DFT results

| Formula | Space group | Case | Method | Remark | Result | measured |
|---|---|---|---|---|---|---|
| Ti2CoCu | P4/mmm | - | DFT-PBEsol | - | unit cell dimension a 2.922 Å; lattice constant c 6.226 Å; crystallographic density D_x 6.816 g/cm³; nearest-neighbor distance averaged over all atoms 2.565 Å; shortest center-to-vertex distance in the Cu coordination polyhedron 2.634 Å; distance from Cu to its farthest first-shell neighbor 3.113 Å | - |
| La2ZnPbO6 | P4/mmm | - | PBE+D3(BJ) | - | calculated bandgap energy 0.0 eV | - |
| CsCl-type RbBr | Pm-3m | - | GW (G0W0@PBE) | - | calculated bandgap energy 6.6 eV | RbBr (rocksalt, Fm-3m): band gap 7.4 eV |
| BN | P-6m2 | +0.75% shear strain between [1-100] and [0001] | rev-vdW-DF2 | doubtful: differences from other cells or methods may come from unequal k-meshes, smearings or other settings | lowest optical-branch frequency at the BZ center (negative for an imaginary mode) 49.83 cm⁻¹ | - |
| MgO | Fm-3m | - | GW (G0W0@PBE) | - | calculated min. direct gap 7.310 eV | band gap 7.83 eV |
| BaSrHf2O6 | P4/mmm | -3% biaxial strain in the (001) plane | PET-MAD-S 1.6+D3(BJ) (machine-learned potential) | - | strain energy per atom 35.48 meV per atom; half-trace of the in-plane stress tensor (compression negative) -14.26 GPa | - |
| RuNiSi2 | P21 | +2% uniaxial strain along [010] | DFT-PBEsol | - | strain energy per atom 3.080 meV per atom; stress along the uniaxial loading direction (positive for tension) 4.139 GPa | - |
| WSeTe | P-6m2, No. 187 | ε_biax = +2% in the (0001) plane | rev-vdW-DF2 | - | unit cell dimension a 3.484 Å; lattice constant c 26.95 Å; crystallographic density D_x 9.151 g/cm³; nearest-neighbor distance averaged over all atoms 2.643 Å; shortest center-to-vertex distance in the Se coordination polyhedron 2.576 Å; distance from Se to its farthest first-shell neighbor 2.585 Å | - |
| Li2CoCrF7 | C2/m, No. 12 | - | PBE+U | - | unit cell dimension a 12.47 Å; b lattice parameter 7.368 Å; lattice constant c 6.995 Å; lattice angle β of the conventional cell 123.9 deg | - |
| MoTiSe3Te | P21/m | +1% uniaxial strain along [100], other dimensions held | rev-vdW-DF2 | - | nearest-neighbor distance averaged over all atoms 2.586 Å; shortest center-to-vertex distance in the Se coordination polyhedron 2.517 Å; distance from Se to its farthest first-shell neighbor 2.589 Å | - |
| TaNbO5 | P2_1/m, No. 11 | - | HSE06@PBE | - | calculated min. direct gap 3.981 eV | - |
| ZnGaS2Cl | P2/m | - | DFT-PBE | - | mean atomic volume 21 A^3/atom | - |
| rhombohedral AgBiSe2 | - | - | DFT-r2SCAN | without LO-TO splitting | highest-frequency Γ mode without LO–TO splitting 156 cm⁻¹ | - |
| SrCu2O2 | I4_1/amd, No. 141 | ε_biax = +3% in the (001) plane | rigid-ion Morse (force field) | doubtful: it relaxed to a cell whose proportions differ from the given one's by over 8% | mean atomic volume 14 A^3/atom | - |
| t-ZrO2 | - | ε_biax = +1.2% in the (001) plane | optB88-vdW | - | strain energy per atom 5.483 meV per atom; half-trace of the in-plane stress tensor (compression negative) 6.256 GPa | - |
| HfTiO4 | Pmmm, No. 47 | strained +2.25% in shear between [100] and [010] | DFT-PBE | doubtful | electron effective mass 1.00 m_0 | - |
| CdI2-type PdTe2 | - | - | TPSS | - | lowest optical-branch frequency at the BZ center (negative for an imaginary mode) 76.80 cm⁻¹ | - |
| HfZrTi2O8 | C222, No. 21 | (100) biaxial strain, ε_∥ = +2%, ε_⊥ = 0 | vdW-DF | - | calculated min. direct gap 2.069 eV | - |
| SiGe9 | R3m, No. 160 | - | DFT-HSE06 | doubtful: the step to a band edge, which was taken from another method's bands, may not hold here | calculated min. direct gap 1.061 eV | - |
| Ge2N2O | Cc, No. 9 | - | HSE03 | - | calculated bandgap energy 3.8 eV | - |
| zinc-blende BP | - | ε_biax = +1.6% in the (001) plane | WC | - | strain energy per atom 7.110 meV per atom; half-trace of the in-plane stress tensor (compression negative) 5.891 GPa | - |
| ThAl2 | P6/mmm | +2.4% uniaxial strain along [0001] | r2SCAN+rVV10 | doubtful | average v_F 4.688 10⁵ m/s | - |
| Al2PSb | R3m, No. 160 | ε_biax = -0.8% in the (11-20) plane | DFT-PBEsol | - | lowest optical-branch frequency at the BZ center (negative for an imaginary mode) 66.46 cm⁻¹ | - |
| Ga7P2As5 | R3m, No. 160 | - | PET-OMAD-S (machine-learned potential) | - | C44 33.23 GPa; Poisson's ratio (Voigt–Reuss–Hill average) 0.260; calculated Vickers hardness (empirical relation) 5.810 GPa; longitudinal acoustic velocity (polycrystalline average) 4.871 km s⁻¹; transverse sound velocity v_t of the polycrystalline aggregate 2.774 km s⁻¹; θ_D from elastic constants 327.9 K | - |
| InGa3O6 | Cm | -3% uniaxial strain along [100], other dimensions held | vdW-DF2 | - | strain energy per atom 5.927 meV per atom; stress along the uniaxial loading direction (positive for tension) -4.964 GPa | - |
| trigonal Te | - | - | PBE+D3 | without LO-TO splitting | highest-frequency Γ mode without LO–TO splitting 137 cm⁻¹ | highest zone-centre phonon 140 cm⁻¹ (trigonal, 300 K, Raman scattering) |
| TlAsI4 | Cmmm, No. 65 | constrained to the TlSbI4 lattice | DFT-PBE | - | calculated min. direct gap 0.633 eV | - |
| Cd2SnMgO4 | Pmm2, No. 25 | ε_biax = -1.6% in the (001) plane | PET-MAD-S 1.6 (machine-learned potential) | - | strain energy per atom 2.902 meV per atom; half-trace of the in-plane stress tensor (compression negative) -1.875 GPa | - |
| CoTiO2Br2 | - | ultrathin sheet, -2% in-plane uniaxial strain perpendicular to the shortest lattice vector | DFT-PBEsol | - | net magnetization 0.5 μB per atom | - |
| ZrNbN2 | P4/mmm | -0.5% biaxial strain in the (001) plane | MACE-MPA-0 (machine-learned potential) | - | strain energy per atom 1.088 meV per atom; half-trace of the in-plane stress tensor (compression negative) -3.043 GPa | - |
| GaAlN2 | R3m, No. 160 | ε_biax = +1% in the (0001) plane | DFT (LDA) | without LO-TO splitting | highest-frequency Γ mode without LO–TO splitting 716 cm⁻¹ | - |
| BaPbPBr | Pmm2, No. 25 | constrained to the BaPbPI lattice | DFT-HSE06 | - | calculated bandgap energy 0.7 eV | - |